Q: What does r2SCAN meta-GGA give for LiZnTaO4 [Imma]?
A: The net magnetic moment is 0.00 μB per atom.

Q: What does HSE06 hybrid DFT give for La5Y3O12 [I212121]?
A: The calculated band gap is 4.70 eV.

Task: estimate the r2SCAN+rVV10 result for the (02-21) LiNi6I12Br surface [#148].
Answer: adsorption energy of CO by the try's functional -1.00 eV and length of the adsorbed CO's bond 1.132 Å

Q: What does r2SCAN+rVV10 give for chalcopyrite LiInTe2 [#122]?
A: The formation energy is -0.75 eV per atom.

Task: estimate the r2SCAN meta-GGA result for Y3NiPd [R-3].
Answer: shear modulus 9 GPa and Young's modulus 27 GPa

Q: What does r2SCAN meta-GGA give for LaNiSi [#109]?
A: The mean energy of a set of vacancies is 1.95 eV.

Q: What does r2SCAN meta-GGA give for the (21-30) SrNbON surface [#186]?
A: The work function is 2.48 eV.

Q: What does r2SCAN meta-GGA give for Co3Ni [#223]?
A: The shear modulus is 45 GPa and the Young's modulus is 125 GPa.

Q: What does r2SCAN+rVV10 give for Ca2GaSbO6 [#146]?
A: The formation energy is -2.53 eV per atom.

Q: What does r2SCAN meta-GGA give for Li4CaSi2S2 [#164]?
A: The density is 1.94 g/cm³, the energy above competing phases is 49 meV/atom and the cohesive energy is 3.73 eV/atom.

Q: What does G0W0@r2SCAN (with r2SCAN's spin-orbit coupling added) give for GaAsO4 [P21/c]?
A: The calculated least direct gap by G0W0 with spin-orbit coupling is 5.79 eV and the calculated excess of the least direct gap over the band gap by G0W0 with spin-orbit coupling is 0.15 eV.

Q: What does r2SCAN meta-GGA give for the (1 0 -1) Nb2Se3 surface [#11]?
A: The surface energy is 0.15 J/m².

Q: What does r2SCAN meta-GGA give for Li4Mg2SiSe2 [#164]?
A: The calculated band gap is 0.83 eV.

As measured, LaSi (Pnma) has a density of 5.386 g/cm³ (orthorhombic, X-ray density).
Task: estimate the r2SCAN meta-GGA result for FeB-type LaSi.
Answer: density 5.35 g/cm³ and cohesive energy 5.10 eV/atom

Q: What does r2SCAN+U give for KFeSi3O8 [#143] (element: Li)?
A: The mean binding energy of Li in the voids is 2.22 eV, the mean voltage on filling with Li is 2.22 V, the swelling on filling with Li is -1.6 %, the Li atoms taken up per formula unit is 1 and the energy above rivals once filled with Li is 47 meV per atom.

Q: What does r2SCAN meta-GGA give for the (1 1 -1) Ti3Al7 surface [#12]?
A: The work function is 4.47 eV.

Q: What does r2SCAN meta-GGA give for Re5CN [#187] (rich: C)?
A: The surface energy of the lowest termination of the easiest face at the C-rich limit is 1.47 J/m².

Task: estimate the r2SCAN+rVV10 result for Th3Sc3Hf4Pt7Au3Pb7Sn3 [#160].
Answer: formation energy -0.85 eV per atom

Task: estimate the r2SCAN meta-GGA result for Mg3TaPt12 [#123].
Answer: formation energy -0.69 eV per atom

Q: What does HSE06 hybrid DFT give for Cs2HfO3 [Cmcm]?
A: The calculated least direct gap is 5.45 eV and the calculated band gap with spin-orbit coupling is 5.41 eV.

Q: What does r2SCAN+rVV10 give for NbVO2F6 [Amm2]?
A: The energy above competing phases is 12 meV/atom.

Task: estimate the r2SCAN meta-GGA result for ZnBeGe2N4 [#82].
Answer: electronic permittivity by r2SCAN 5.32

When Sn0.1Ge0.9 (alloy, Fd-3m) is measured, the smallest direct gap is 0.53 eV (film, 59 nm, 82 K, photovoltage spectroscopy).
Q: What does HSE06 hybrid DFT give for ordered Sn0.1Ge0.9 [#4]?
A: The calculated least direct gap is 0.37 eV and the calculated band gap with spin-orbit coupling is 0.24 eV.

Q: What does r2SCAN meta-GGA give for HfNbO4 [#109]?
A: The largest atomic moment is 0.45 μB, the magnetisation is 0.00 T and the lead of parallel spins over the best other order is -10 meV per magnetic atom.